First-principles data

- BiAgP2S6 [P-1], using the r2SCAN-rVV10 relaxed structure: G0W0 and the Wannier-Mott model, for the lowest exciton, which may be dark or indirect (remark: estimated for the indirect exciton, with the direct one at 2.18 eV, and with the binding by the Wannier–Mott model) calculated Eg^opt 1.97 eV; vs experiment: band gap 1.7 eV (powder, 295 K, diffuse reflectance)
- blue gold (In2Au): vdW-DF-cx C33 88.9 GPa, C44 21.4 GPa, C66 21.4 GPa
- cubic perovskite NiKF3: GGA-PBEsol unit-cell parameter a 3.977 Å; vs experiment: a = 4.012 Å
- monoclinic CuO: r²SCAN+U (remark: in its own antiferromagnetic order) magnetic moment per atom 0.00 μB/atom
- monoclinic LiBO2: PBE0 atomic volume 9.5 Å^3/atom; vs experiment: volume 9.26 Å³/atom (diffraction)
- rock salt NaF: revPBE E_form -2.62 eV atom⁻¹; vs experiment: formation enthalpy -571 kJ/mol (298 K)
- cubic BAs [F-43m], on the r2SCAN structure: r²SCAN with independent particles and HSE06's gap, where absorption reaches 1 per μm (remark: by direct transitions alone, 2.28 eV above the indirect gap) calculated Eg^opt 4.11 eV; vs experiment: band gap 1.82 eV (zincblende)
- Zn2SiO4-I: MS2 atomic volume 12.4 Å^3/atom; vs experiment: volume 12.46 Å³/atom (diffraction)